DFT results

crystal; symmetry; system; functional; remark; result; experiment
Ca3MgO4; Cmmm; Li on Ca's site, site 2a at 0 0 0; r2SCAN with HSE06 band edges; -; "zero phonon line (electron capture at charge 0) 4.84 eV; relaxation energy (electron capture at charge 0) 1.03 eV; mean phonon energy (electron capture at charge 0) 54 meV; lower bound on the Huang Rhys factor (electron capture at charge 0) 18.9; classical barrier to nonradiative capture (electron capture at charge 0) 3.52 eV; emission peak if radiative (electron capture at charge 0) 3.81 eV"; -
zinc beryllium telluride (ZnBe3Te4); P-43m; H at an interstitial site (H_i), at the allowed chemical potentials that minimize its formation energy; r2SCAN with HSE06 band edges; -; formation energy with Fermi level in mid gap 1.62 eV; -
Hf0.257Zr0.743S2; P-3m1; random alloy; HSE06 hybrid DFT; -; "gaps to the conduction edge at other points (M) 1.85 eV; gaps to the conduction edge at other points (near k = (0, 0.29, 0.26)) 2.05 eV"; -
Cu2BaGeS4; P3121; substitutional Sb impurity at the Ge site (Sb_Ge), at the allowed chemical potentials that minimize its formation energy; r2SCAN with HSE06 band edges; -; "formation energy with Fermi level at valence band top (charge +1) 0.02 eV; formation energy with Fermi level at valence band top (charge 0) 1.20 eV; formation energy with Fermi level at valence band top (charge -1) 2.72 eV"; -
mercury cadmium sulfide (Hg3CdS4); Pmn21; substitutional In impurity at the Cd site (In_Cd), at the allowed chemical potentials that minimize its formation energy; r2SCAN+rVV10 with HSE06 band edges; -; formation energy with Fermi level in mid gap -0.51 eV; -
zinc-blende SiGe; F-43m; F–H complex (F_i–H_i), compositionally ordered alloy; r2SCAN meta-GGA; F_i can rearrange into a lower defect; binding energy (positive if they attract) (F_i(-1) + H_i(+1) → F_i–H_i(0)) 1.17 eV; -
Ni2TaTe2S; P21/m; -; r2SCAN+rVV10; -; volume 21.1 Å³/atom; -
Ba-Ca-Sn compound Ba3CaSn2; Ibam; (011) facet, terminated by Sn over Ba, from the bulk band edges; r2SCAN meta-GGA; -; electron affinity 2.69 eV; -
gallium tin oxide (Ga4SnO7); Pmn21; H at an interstitial site (H_i); DD-RSH-CAM; -; "transition level above valence band (+1/-1) 4.13 eV; transition level below conduction band (+1/-1) 1.04 eV"; -
Ba5SiO4Br6; C2/c; (110) facet, terminated by half a layer of Br over Br and Ba, from the bulk band edges; r2SCAN+rVV10; -; electron affinity 1.09 eV; -
Ba2SrO3; Immm; interstitial O, in the growth that favours it most; r2SCAN with HSE06 band edges; further charges may be stable; "formation energy with Fermi level at valence band top (charge 0) 0.75 eV; formation energy with Fermi level at valence band top (charge -1) 3.57 eV; formation energy with Fermi level at valence band top (charge -2) 5.46 eV"; -
oxide argyrodite Li6O5PBr; -; (211) facet, terminated by Li2O2 over O2P (out of O2PBr) and Li, from the bulk band edges; HSE06 hybrid DFT; -; electron affinity 0.13 eV; -
β-Ga2O3; -; (100) facet, terminated by O over GaO, from the bulk band edges; r2SCAN meta-GGA; -; electron affinity 4.27 eV; electron affinity = 4 eV (single crystal, (100) face, photoemission spectroscopy)
Ba3P6O6N8; P-3; O on the N site (O_N), at (x, y, z) = (0.02, 0.33, 0.4), Wyckoff 6g; HSE06 hybrid DFT; -; "transition level above valence band (+1/-1) 3.44 eV; transition level below conduction band (+1/-1) 2.58 eV"; -
gallium phosphide (GaP); -; Zn–vacancy complex (Zn_Ga–V_P); HSE06 hybrid DFT; -; "metastable transition level above valence band (+2/+1) 0.60 eV; metastable transition level below conduction band (+2/+1) 1.64 eV; metastable transition level above valence band (+1/0) 0.32 eV; metastable transition level below conduction band (+1/0) 1.92 eV"; -
hafnium tantalum nitride (Hf3TaN); Pm-3m; (111) facet, terminated by half a layer of N over Hf3Ta; r2SCAN meta-GGA; -; tensile surface stress averaged over directions 0.6 N/m; -